DFT results

When Mn2CaO4 (Pbcm) is measured, the ordered moment is 3.6 μB (orthorhombic, for Mn, 4.2 K). With AM05, we obtain for marokite (Mn₂CaO₄) a site-resolved spin magnetic moment of Mn of 2.97 Bohr magnetons.
Calculations on Heusler GaMnRu₂ (Fm3̄m, #225) with r2SCAN yield a site-resolved spin magnetic moment of Mn of 3.02 Bohr magnetons.
With PBEsol, we obtain for La4Cu6MnS10 (P-1) a site-resolved spin magnetic moment of Mn of 4.07 Bohr magnetons.
As measured, Mn3Si (Fm-3m) has an ordered moment of 0.19 μB (single crystal, for Mn, single-crystal neutron diffraction). Calculations on Heusler-type trimanganese silicide with r2SCAN+D4 yield a site-resolved spin magnetic moment of Mn of 3.04 Bohr magnetons.
In the lab, Mn2SiO4 (Pnma) shows an ordered moment of 4.33 μB (tephroite, single crystal, for Mn, 20 K, M2 site, antiferromagnetic component, in applied magnetic field, polarized neutron diffraction). With PBEsol, we obtain for alpha-dimanganese silicate a site-resolved spin magnetic moment of Mn of 4.08 Bohr magnetons.
In the lab, MnPSe3 (R-3) shows an ordered moment of 4.67 μB (for Mn, give or take 0.15, at 15 K, by neutron total scattering, on a powder). With optB86b-vdW, we obtain for MnPSe3 (R-3) a site-resolved spin magnetic moment of Mn of 4.16 Bohr magnetons.
As measured, Bi2MnTe4 (R-3m) has an ordered moment of 4.04 μB (for Mn, 10 K, neutron powder diffraction). With RPBE, we obtain for Bi2MnTe4 (R-3m) (remark: it relaxed far from the starting structure) a site-resolved spin magnetic moment of Mn of 4.35 Bohr magnetons.
With MS2, we obtain for cubic MnKCs₂F₆ a site-resolved spin magnetic moment of Mn of 3.22 Bohr magnetons.
With AM05, we obtain for Mn3Ta2O8 (I41/a) a site-resolved spin magnetic moment of Mn of 4.03 Bohr magnetons.
With PBE+U, we obtain for MnNa₂Ge₂Se₆ (I4/mcm, #140) a site-resolved spin magnetic moment of Mn of 4.46 Bohr magnetons.
Experiment gives NiMnSb (F-43m) an ordered moment of 3.79 μB (for Mn, at 15 K, by polarised neutron scattering) and an ordered moment of 0.19 μB (for Ni, 15 K, polarized neutron scattering). With BLYP, we obtain for half-Heusler NiMnSb a site-resolved spin magnetic moment of Mn of 3.67 Bohr magnetons and a site-resolved spin magnetic moment of Ni of 0.27 Bohr magnetons.
Experiment gives AlVMn2 (Fm-3m) an ordered moment of 1.5 μB (for Mn, give or take 0.3, by neutron diffraction) and an ordered moment of 0.9 μB (for V, by neutron diffraction). With optB86b-vdW, we obtain for Heusler AlVMn₂ a site-resolved spin magnetic moment of Mn of 1.33 Bohr magnetons and a site-resolved spin magnetic moment of V of 0.68 Bohr magnetons.